DFT results

formula, space group, functional, heat of formation [eV atom⁻¹], experiment
TcMoW2TaO15, P-1, r2SCAN, -2.17, -
Heusler InMnNi2, -, r2SCAN, -0.21, "formation enthalpy = -97.99 kJ/mol (298 K, direct reaction calorimetry)"
LiAuF4 (lithium gold fluoride), Cmc21, r²SCAN+rVV10, -1.89, -
Ti6PtCd, Pm-3, r2SCAN, -0.33, -
Fe4Ni15Ge (iron nickel germanide), Cm, r2SCAN, -0.12, -
LiSi6N4, Cc, r2SCAN, -0.86, -
ScGa3O6, Cm, r2SCAN, -2.51, -
Ta4Pd, Fmmm, r2SCAN, -0.12, -
Ti4Au8N3, P-3m1, r2SCAN, -0.86, -
Ge2Si17, Imma, HSE06, 0.01, -
CsBaSb (cesium barium antimonide), P4/nmm, HSE06+D3, -0.90, -
Sr7Cu24CdO32 (strontium copper cadmium oxide), Cmmm, r²SCAN+U, -1.31, -
CsY2InSe4 (cesium yttrium indium selenide), Pm, r2SCAN, -1.77, -
Zn2In2Se5 (zinc indium selenide), P3m1, r²SCAN+U+rVV10, -0.69, -
TlSc3S5 (thallium scandium sulfide), P21/m, r2SCAN, -1.93, -
Co16Si7BP8, P1, r2SCAN, -0.47, -
NiMo2O7 (nickel molybdenum oxide), P-1, HSE06, -1.77, -
Zr21Sc15B4C36, P4mm, r2SCAN, -0.81, -
Ni3Ir4Zn, P-6m2, r2SCAN, 0.00, -
CsRh6Te2, P4/mmm, r²SCAN+rVV10, -0.26, -
TiAl4C4 (titanium aluminum carbide), P-3m1, r2SCAN, -0.33, -
Y3SiN4F, I4/mcm, r2SCAN, -2.10, -
ThMn2 intermetallic, P6/mmm, r²SCAN+rVV10, 0.11, -
kappa-Ga2O3, -, r2SCAN, -2.07, Ga2O3 (C2/m): formation enthalpy = -1083.5 kJ/mol (298 K)
SnO5S, P-1, HSE06, -1.40, -
Cs5Cu2In2ReSe10, C2/c, r²SCAN+rVV10, -0.89, -
fcc Ca, Fm-3m, r2SCAN, 0.00, -
BaGa2Se3S, Ama2, r2SCAN, -1.31, -
Hf6Pd16Si7 (hafnium palladium silicide), Fm-3m, r2SCAN, -0.81, -
SrIr2 intermetallic, Fd-3m, r2SCAN, -0.33, -
TlInTe, P-3m1, r²SCAN+rVV10, -0.28, -
Ba3Rh2O9 (barium rhodium oxide), R-3c, r2SCAN, -1.80, -